DFT results

crystal; symmetry; case; functional; remark; result; experiment
PdPtGe; Amm2, orthorhombic; -; PBEsol; -; distance from palladium to the furthest atom in its first coordination sphere 2.902 Å; -
AgCrSe₂; R3m, rhombohedral; AFM stacking of FM (10-10) layers; PBEsol; -; "largest single-site spin moment (m_max) 2.780 μB; total energy with respect to the ferromagnetically initialized calculation 31.84 meV per Cr atom"; AgCrSe2 (hexagonal delafossite-type, polar R3m): ordered moment = 2.53 μB (for Cr, 1.5 K, neutron powder diffraction)
TiNbRu4Al2; P4/mmm; -2% biaxial strain in the (001) plane; PET-OMAD-S (machine-learned potential); -; mean atomic volume 13.6 Å³/atom; -
Zn2SeS; P3m1; P3m1 order with 12% unlike pairs; MACE-MPA-0 (machine-learned potential); -; enthalpy of formation -0.76 eV atom⁻¹; -
bct Sn; I4/mmm, tetragonal; -; PBE; -; "near-Fermi-level density of states (DOS, window half-width ≈ 0.2 eV) 0.512 states/eV per atom; average Fermi velocity 15.85 10⁵ m/s"; -
TiBiFe₂O₆; R3, rhombohedral; -; SevenNet-l3i5 (machine-learned potential); without LO-TO splitting; highest-frequency Γ mode without LO–TO splitting 579 1/cm; -
Cr3WSb4; P2/m; -; SCAN; -; magnetic moment per atom 1.08 Bohr magnetons per atom; -
TaNbN₂; C2/m, monoclinic; biaxially strained by +3% in the (001) plane, cell otherwise fixed; PBEsol; -; "mean nearest-neighbour (NN) spacing 2.205 Å; smallest first-neighbour distance of nitrogen 2.184 Å; distance from nitrogen to the furthest atom in its first coordination sphere 2.271 Å"; -
YNbCoAu; Amm2, orthorhombic; uniaxially strained by +1.5% along [001]; SevenNet-l3i5 (machine-learned potential); -; mean atomic volume 19.2 Å³/atom; -
BiSbSe₂Te; -; 2D form, strained +1% along both in-plane axes; r2SCAN; -; ionisation energy 5.91 eV; -
AgMn₄O₈; R-3m, rhombohedral; uniaxially strained by +2.4% along [11-20]; PBEsol; doubtful; "near-Fermi-level density of states (DOS, window half-width ≈ 0.4 eV) 0.335 states/eV per atom; spin polarization ratio near the Fermi energy -93.73 %"; -
TaNbW₂S₄Se₄; P-6m2, hexagonal; biaxially strained by +1.6% in the (0001) plane, cell otherwise fixed; PBE+D3(BJ); -; "mean nearest-neighbour (NN) spacing 2.512 Å; smallest first-neighbour distance of selenium 2.546 Å; distance from selenium to the furthest atom in its first coordination sphere 2.547 Å"; -
HfS₂; P-3m1, trigonal; lattice fixed to that of HfSe₂; LDA; without LO-TO splitting; highest-frequency Γ mode without LO–TO splitting 315 1/cm; unstrained HfS2 (P-3m1): highest zone-centre phonon = 336 cm⁻¹ (single crystal, Raman scattering)
Ti₃VO₈; P-4m2, tetragonal; -; PBEsol; -; largest single-site spin moment (m_max) 0.932 μB; -
Ruddlesden–Popper Li₂La₂Ti₃O₁₀; -; under an applied pressure of 4 GPa; PBEsol; -; "a-axis lattice constant 3.823 Å; unit cell dimension c 25.57 Å; calculated density 5.290 g/cc; mean nearest-neighbour (NN) spacing 1.961 Å; smallest first-neighbour distance of lithium 1.983 Å; distance from lithium to the furthest atom in its first coordination sphere 1.983 Å"; Li2La2Ti3O10 (I4/mmm) at ambient pressure: a = 3.83, c = 26.56 Å (powder X-ray diffraction)
4H-SiC; -; uniaxially strained by -3% along [0001]; PBEsol; -; mean atomic volume 10.1 Å³/atom; unstrained SiC (R3m): volume = 10.36 Å³/atom (diffraction)
Al₂PAs; R3m, rhombohedral; under biaxial strain of -1.2% in the (0001) plane; PET-MAD-S 1.6 (machine-learned potential); without LO-TO splitting; highest-frequency Γ mode without LO–TO splitting 420 1/cm; -
KLiNb₂O₆; R32, rhombohedral; under an applied pressure of 8 GPa; PBEsol; -; harmonic mean of the directional hole effective masses 1.706 m0; -
InSc₂BN₄; Cm, monoclinic; biaxially strained by +1.5% in the (010) plane, cell otherwise fixed; PBEsol; -; "mean nearest-neighbour (NN) spacing 1.843 Å; smallest first-neighbour distance of scandium 2.030 Å; distance from scandium to the furthest atom in its first coordination sphere 2.405 Å"; -
Sr₂VSi₂O₈; P4bm, tetragonal; -; PBE+U; -; "a-axis lattice constant 8.471 Å; unit cell dimension c 5.106 Å"; -
BaSrTi₂O₆; Fm-3m, cubic; -; HSEsol; -; computed E_gap 3.26 eV; Ba0.5Sr0.5TiO3 (alloy, Pm-3m): optical gap = 3.96 eV (film)
Ga₃Al₂P₃As₂; R3m, rhombohedral; -; PBEsol; -; harmonic mean of the directional hole effective masses 0.227 m0; -
B2 TiPt; Pm-3m; -; WC; -; mean atomic volume 15.5 Å³/atom; volume = 16.26 Å³/atom (diffraction)
wurtzite GaN; P63mc; +2.4% biaxial strain in the (10-10) plane; PET-OMAD-S+D3(BJ) (machine-learned potential); -; mean atomic volume 11.5 Å³/atom; unstrained GaN (P63mc): volume = 11.52 Å³/atom (diffraction)
CdInS₂Cl; P2/m, monoclinic; -; r2SCAN; -; mean bond length between the In site and its 4 nearest neighbours 2.535 Å; -
BiScH6; Fm-3m; -; SCAN; -; CBM effective mass 1.24 m0; -
Mg₄HfSiO₈; C2/m, monoclinic; under an applied pressure of 4 GPa; revPBE; -; computed direct gap Eg,dir 3.603 eV; -
WMoO₄; P-6m2, hexagonal; uniaxially strained by -1% along [1-100]; PET-MAD-S 1.6+D3(BJ) (machine-learned potential); -; "ΔE vs. the undeformed cell 1.468 meV/atom; stress along the uniaxial loading direction (positive for tension) -4.397 GPa"; -
Ge₅Si; Imm2, orthorhombic; -; mBJ; -; computed E_gap 1.03 eV; -
Mg5Co9Sb7; P-6; -; PBEsol; -; mean atomic volume 16.4 Å³/atom; -
RhNi₂; P-3m1, trigonal; -; r2SCAN+rVV10; -; magnetic moment per atom 0.74 Bohr magnetons per atom; -
ZrV3O8; C2/m; -2% uniaxial strain along [010]; PET-OMat-S (machine-learned potential); -; "ΔE vs. the undeformed cell 3.728 meV/atom; stress along the uniaxial loading direction (positive for tension) -5.416 GPa"; -